Calculated properties

r²SCAN run on TaTi3C2Ge2 in #25, -1.6% axial strain in the [001] direction finished: maximum distance from Ta to its first-shell neighbors = 2.234 Å, mean lateral strain ε_lat = 0.355 %
r2SCAN+D3(BJ) run on C4H10S in #1 finished: conduction-band effective mass = 1.07 m0
GGA-PBEsol run on Ni2CuAl5 intermetallic in #3 finished: V/N = 13 Å3/atom
rVV10 run on C14H4S12 in #4 finished: V/N = 16 Å3/atom [lab value: volume 16.21 Å³/atom (210 K, diffraction)]
GAM run on C16H22O8 in P-1, at 3 GPa finished: directionally averaged hole effective mass (harmonic mean) = 2.138 m0
GGA-PBEsol run on PbGeSi in P-3m1, +2.4% biaxial strain in the (0001) plane, other dimensions held finished: calculated energy gap = 0.0 eV
GGA-PBEsol run on corundum-type Mg4Ta2O9, -0.75% biaxial strain parallel to (0001) finished: calculated min. direct gap = 4.309 eV
PBE+U run on Ca2GdIr2Ga7 intermetallic in #166 finished: net magnetization = 0.6 μ_B/atom
PET-OMat-S (machine-learned potential) run on Ca2Fe2Sn2C in C2/m finished: V/N = 20 Å3/atom
HSEsol run on C7H8O2Te in #2, -0.75% axial strain in the [010] direction finished: calculated energy gap = 2.9 eV
rMS-RPBEl run on hafnium niobium oxide (Hf3NbO8) in #65 (remark: doubtful: a missing or small moment may come from starting with too little spin, or none) finished: DOS within ~0.4 eV of E_F = 0.406 states/eV per atom
r2SCAN+SOC run on La4Zn4Al3In intermetallic in #6, ε = -2.25% along [100], all other strain components zero finished: DOS within ~0.4 eV of E_F = 0.514 states/eV per atom
HSE06+D3 run on C10H8N6 in P21/c, +1.12% shear strain between [100] and [010] finished: calculated energy gap = 4.0 eV
mBEEF run on HfZrTaNbSn2 in Ama2 (remark: doubtful: it includes the strain energy of another functional's geometry) finished: formation energy from the elements = -0.4 eV atom⁻¹
LDA run on BaSrAgCuO4 in #47, applied [100]–[001] shear of +3.6% finished: DOS within ~0.2 eV of E_F = 0.216 states/eV per atom
optB86b-vdW run on Sc5RhAu4 intermetallic in #123 finished: DOS within ~0.2 eV of E_F = 0.754 states/eV per atom
MACE-MPA-0 (machine-learned potential) run on Fe6CoRh intermetallic in #115 finished: V/N = 12 Å3/atom
r2SCAN+D3(BJ) run on C18H4Cl4As4S4 in #2 finished: V/N = 16 Å3/atom
PBEsol+D3(BJ) run on Sb2Te3 in #164, +2% axial strain in the [1-100] direction finished: calculated min. direct gap = 0.176 eV
GGA-PBEsol run on W2RuPd2Si4 in P3m1 finished: formation energy from the elements = 0.0 eV atom⁻¹
r²SCAN run on zirconium nickel germanide (ZrNiGe2) in #129 finished: V/N = 16 Å3/atom
r²SCAN run on stannite Cu2CdGeSe4, +1.2% axial strain in the [110] direction (remark: doubtful: the gap is so narrow that the bands may be crossed or inverted) finished: calculated energy gap = 0.1 eV [lab value: unstrained Cu2CdGeSe4 (α, stannite type, I-42m): band gap 1.2 eV]
AM05 run on sodium bismuth titanium oxide (NaBiTi2O6) in #15 finished: directionally averaged hole effective mass (harmonic mean) = 3.528 m0
GGA-PBEsol run on scandium hafnium nitride (Sc5HfN6) in #12, -0.5% axial strain in the [100] direction finished: calculated energy gap = 0.0 eV